Task: estimate the PET-OMat-S (machine-learned potential) result for GeHf2SiSb2 [P-4m2].
Answer: C44 69.74 GPa, Hill-averaged Poisson ratio 0.246, isotropic aggregate V_P 4.414 km/s, S-wave velocity of the polycrystalline material 2.562 km/s and θ_D^el 309.4 K

Q: What does PBEsol give for InGa2AsBi2 [I-4m2]?
A: The C33 is 64.99 GPa, the C44 is 23.06 GPa, the Hill-averaged Poisson ratio is 0.318, the isotropic aggregate V_P is 3.219 km/s, the S-wave velocity of the polycrystalline material is 1.664 km/s and the θ_D^el is 177.7 K.

Task: estimate the PBEsol result for Mg6SO3Se2 [P1].
Answer: static k value 8.9

Q: What does HSE06 give for WPd2Ag [P4/mmm]?
A: The θ_D^el is 313.3 K.

Q: What does PET-OMat-S (machine-learned potential) give for CaIn3 [Pm-3m]?
A: The ΔH_f is -0.34 eV atom⁻¹.

Task: estimate the r²SCAN result for SrPb3S4 [R-3m] (+1% [1-100] uniaxial strain, lateral dimensions fixed) (remark: doubtful).
Answer: mean electronic dielectric constant ε_∞ 9.076 and n_avg (long-wavelength limit, mean over directions) 3.013

Q: What does PBEsol+DMFT give for HfMnPdRh [F-43m]?
A: The calculated energy band gap is 0.00 eV.

Q: What does HISS give for HfTaTi2N4 [Cmmm] (fixed HfZrTi2N4 cell) (remark: doubtful: the k-mesh, or the interpolation on it, may be too coarse)?
A: The density of states within about 0.2 eV of the Fermi energy is 0.392 states/eV per atom.

Task: estimate the HSE06 result for SrNbNO2 [I4cm].
Answer: calculated energy band gap 2.79 eV
In the lab, SrNbNO2 (perovskite, I4/mcm) shows a band gap of 1.8 eV (powder, UV-vis diffuse reflectance spectroscopy).

Q: What does PBEsol+SOC give for CeAg2Cd [Fm-3m]?
A: The calculated energy band gap is 0.00 eV.

Task: estimate the PET-OMAD-S (machine-learned potential) result for ordered Zr0.5Ti0.5N [P-6m2].
Answer: K_0 233 GPa

Q: What does PBE0 give for MgAg2SnTe4 [I-4] (under uniaxial strain of -1.2% in the [100] direction)?
A: The calculated energy band gap is 1.74 eV.

Task: estimate the r²SCAN result for TaMoIr2 [Cmmm].
Answer: density of states within about 0.2 eV of the Fermi energy 0.705 states/eV per atom and mean carrier speed at the Fermi energy 5.449 10⁵ m/s

Q: What does r²SCAN give for Nb5W2 [R-3m]?
A: The volume per atom is 17.3 Å^3/atom.

Task: estimate the HSE06 result for CaO2 [Pa-3].
Answer: calculated E_g (direct) 5.552 eV

Task: estimate the DD-r2SCANH result for BaZnO2 [Cmcm] ((010) in-plane biaxial strain of +1%).
Answer: calculated energy band gap 4.87 eV